Simulation summary

* orthorhombic FeTe2, (0 1 0)-oriented surface, 6.3-Å-thick slab: DFT (PBE) (remark: doubtful) work function 4.76 eV
* CuInSTe in R3m, (11-20) surface, 8.4 Å film: DFT (PBEsol) electron affinity 4.69 eV
* trigonal Ca2SbCl in P3m1: DFT (LDA) (remark: doubtful) hole mass (harmonic mean over directions) 0.790 m_e
* hexagonal ordered Sn0.5Si0.5 in P63mc: LAK calculated band gap 0.75 eV
* SnO2 in P3221, (0001) surface, 8.5 Å film: DFT (LDA) surface energy 0.85 J/m²
* cubic Ba2ZnMoO6 in Fm-3m, (1 1 0)-oriented surface, 11.6-Å-thick slab: DFT (PBE) electron affinity 3.48 eV
* 1T-HfS2, sheet, number of layers: 2: hybrid DFT (HSE06) calculated smallest direct gap 2.920 eV
* In5Ga2P7 in Cm, Sn substituting for In (site 3 of 3), 1 in 10: DFT (PBE) substitution energy 1.06 eV
* Hg2Zn2S3Se in P3m1, (11-20) surface, 6.1 Å film: DFT (PBE) ionization potential 5.93 eV
* CrB, (001) film, thickness ≈ 7 Å, W substituted for the outermost Cr: DFT (PBE) (remark: doubtful) mean distance to the nearest neighbour 1.976 Å, height between the outermost atoms 5.987 Å, distance from a replaced site to the nearest atom of the rest of the film 2.197 Å
* rock-salt TiN in Fm-3m, Cl substituting for N, 1 in 16: DFT (PBEsol) density of states within about 0.4 eV of the Fermi level 0.399 states/eV per atom
* trigonal Mn9AgIr2N3 in P-3m1: DFT (PBE) spin polarisation near the Fermi level 25.68 %, largest spin moment on one atom 2.718 μB, energy of mixing from Mn3IrN and Mn3AgN in the Pm-3m structure -1.390 meV/atom
* trigonal Ga4Al2SbAs5 in P3m1, beryllium substituting for aluminum (site 2 of 2), doped with 25% beryllium: DFT (LDA) (remark: doubtful) net spin moment of the cell 0.005 μB, largest spin moment on one atom 0.001 μB
* AuGa in Pnma, (001) surface, 6.3 Å film: DFT (PBEsol) work function 4.12 eV
* SiO2 in R32: Vashishta (force field) volume 15.6 Å³ per atom [experiment: SiO2 (P3121): volume 12.58 Å³/atom (diffraction)]
* orthorhombic W2MoGe6 in C222: DFT (PBE) formation energy 0.07 eV per atom
* orthorhombic CsCuCl2Br in Cmcm: PET-OMat-S (machine-learned potential) formation energy -1.20 eV per atom
* monoclinic RbBSe3 in P21/c, (0 1 0)-oriented surface, 12.3-Å-thick slab: MS2 (remark: doubtful: it includes the strain energy of another functional's geometry) surface energy 0.11 J/m²
* cubic ordered Al0.75Ga0.25As in P-43m: DFT (PBE) formation energy -0.45 eV per atom
* RuPtGeSi in P21, (001) surface, 9.9 Å film: DFT (r2SCAN) work function 4.48 eV
* L12 PdAu3 in Pm-3m, (111) surface, 4.7 Å film: vdW-DF2 (remark: doubtful) density of states within about 0.2 eV of the Fermi level 0.551 states/eV per atom
* tetragonal InBSb2 in P-4m2: WC density of states within about 0.4 eV of the Fermi level 0.179 states/eV per atom
* monoclinic ordered Si3.5Ge0.5C3 in Cm, aluminum substituting for silicon (site 2 of 7), doped with 7.14% aluminum: DFT (PBE) density of states within about 0.4 eV of the Fermi level 0.025 states/eV per atom
* monoclinic TaWSi4 in C2/m: DFT (r2SCAN) lattice constant a 8.592 Å, lattice constant b 3.240 Å, lattice constant c 6.485 Å
* trigonal MgCdZnO3 in P3m1, copper substituting for magnesium, -1% biaxial strain in the (0001) plane, 1/4 doping: PBE+D3(BJ) (remark: doubtful: the cell's symmetry or starting geometry may have kept it from a lower structure) calculated widest gap near the Fermi level 0.322 eV, calculated gap between filled and empty levels 0.000 eV
* trigonal ordered HfSe0.5Te1.5 in P3m1, neutral vacancy on the hafnium sublattice (next to 3 Se and 3 Te), 24-site supercell, all Δμ = 0 relative to the elemental phases: DFT (LDA) (remark: doubtful: it includes the strain energy of another functional's geometry) formation energy 3.76 eV
* β-GaS: PBE0@PBE calculated widest gap near the Fermi level 3.000 eV, calculated gap between filled and empty levels 3.000 eV [experiment: band gap 2.55 eV (derivative of transmittance and reflectance spectra)]
* FeTi2S2Se2 in C2/m, (001) surface, 15.7 Å film: DFT (PBE) (remark: doubtful) work function 4.78 eV
* Mg2GeSiN4 in P21: SevenNet-0 (machine-learned potential) formation energy -0.92 eV per atom
* tetragonal ZrOS, scandium substituting for zirconium, 1/8 substitution: DFT (PBEsol) substitution energy 0.93 eV
* tetragonal ordered Mg0.75Zn0.25O in P4/mmm, copper substituting for zinc, 1/4 substitution: DFT (PBE) substitution energy 1.96 eV
* orthorhombic TaWC2 in Pmm2, neutral vacancy on the tantalum sublattice, 32-site supercell, all Δμ = 0 relative to the elemental phases: DFT (r2SCAN) formation energy 4.99 eV